Compound  Space group  Functional  Result  lab value
C<sub>14</sub>H<sub>38</sub>N<sub>8</sub>NiO<sub>12</sub>  P-1, No. 2  r²SCAN+rVV10  electron effective mass m* along a direction tilted 6° from the reciprocal axis b* 8.6 m_0; effective electron mass in the a direction 11 m_0  -
InScZnSe<sub>3</sub>  P2<sub>1</sub>/m, No. 11  r²SCAN+rVV10  m<sub>e</sub>* along b 0.51 m_0; m<sub>e</sub>* (2° from [10−1]) 0.62 m_0; m<sub>e</sub>* (19° from [101]) 2.2 m_0  -
K<sub>7</sub>O<sub>2</sub>Cl<sub>3</sub>  I4/mmm, No. 139  r²SCAN+rVV10  ab-plane effective electron mass 0.48 m_0; effective mass of electrons along the crystallographic c axis 0.58 m_0  -
Y<sub>2</sub>NICl<sub>2</sub>  C2/m, No. 12  r²SCAN+rVV10  m<sub>e</sub>* along b 0.84 m_0; electron effective mass in a direction tilted 15 degrees from the perpendicular to the ab plane 33 m_0; electron effective mass at 15° from the a axis 39 m_0  -
BiNa<sub>2</sub>Cs  P-3m1, No. 164  r²SCAN+rVV10  ab-plane effective electron mass 0.099 m_0; effective mass of electrons along the crystallographic c axis 0.17 m_0  -
gallium oxide  R-3, No. 148  r2SCAN meta-GGA  ab-plane effective electron mass 0.26 m_0; effective mass of electrons along the crystallographic c axis 0.29 m_0  Ga2O3 (beta, monoclinic, C2/m): electron mass 0.28 m_e
Cs<sub>2</sub>GeSe<sub>2</sub>S  C2/m, No. 12  r²SCAN+rVV10  m<sub>e</sub>* (13° from [101]) 1.4 m_0; m<sub>e</sub>* (9° from [10−1]) 2.7 m_0; m<sub>e</sub>* along b 4.3 m_0  -
lithium manganese oxide  C2/m, No. 12  r²SCAN+U  electron effective mass in a direction tilted 16 degrees from the perpendicular to the ab plane 0.83 m_0; m<sub>e</sub>* along b 0.98 m_0; electron effective mass at 16° from the a axis 1.2 m_0  -